Measurements on undoped MgSiN2 (wurtzite-type superstructure, orthorhombic, Pna21) find a band gap of 5.6 eV (powder, X-ray absorption and emission spectroscopy).
Q: What does GGA-PBEsol give for C substituting for N (3-fold site) in magnesium silicon nitride (MgSiN2) (P3m1) (1 in 18) (remark: doubtful: the moment doesn't fit the electron count, so bands are partly filled on this k-mesh)?
A: The calculated width of the largest electronic gap close to E_F is 1.868 eV and the calculated energy separation between the highest filled and lowest empty states is 0.000 eV.